zircon-type ScAsO4 in I41/amd by r2SCAN+D4 → atomic volume 11.4 Å³ per atom
TiTaC2 in R-3m by r2SCAN+rVV10 → mass per unit volume 9.91 g cm⁻³, cohesion energy 8.10 eV/atom, electronic DOS g(E_F) 0.28 per eV per atom
NaCrH4 in R3 by r²SCAN → largest atomic magnetic moment 2.06 μ_B, μ_0M 0.00 T, energy advantage of parallel spin alignment over the best alternative arrangement -224 meV per magnetic atom
CoNbF6 in P-1 by r2SCAN+U → E_form -2.92 eV/atom
La2TeO6 in P21/c, no spin by r2SCAN+rVV10 → calculated minimum direct band gap 4.37 eV; vs observed: La2TeO6 (P212121): optical gap = 4.3 eV (roughly, at an unstated temperature, from a diffuse-reflectance Tauc plot, on a powder)
CaRh5Ge3 in Cmcm by r²SCAN → net spin moment 0.00 μB per atom
Fe8Ga2C in Cmmm by r²SCAN → atomic volume 11.6 Å³ per atom
TiMn2 in R-3m by r²SCAN → E_form -0.10 eV/atom; vs observed: TiMn2 (P63/mmc): formation enthalpy = -86.75 kJ/mol (298 K, drop calorimetry)
Ca2AuAs in R-3m by r2SCAN+rVV10 → net spin moment 0.00 μB per atom
CsCo2O4 in I-4 by HSE → net spin moment 0.14 μB per atom
ZrTi3Ni12 in P-3m1 by r²SCAN → mass per unit volume 8.30 g cm⁻³, E_hull (compound itself excluded from the hull) 11 meV per atom, cohesion energy 5.17 eV/atom, electronic DOS g(E_F) 0.17 per eV per atom
Mn2FeO2(AsO4) in P-1 by r2SCAN+U → net spin moment 0.00 μB per atom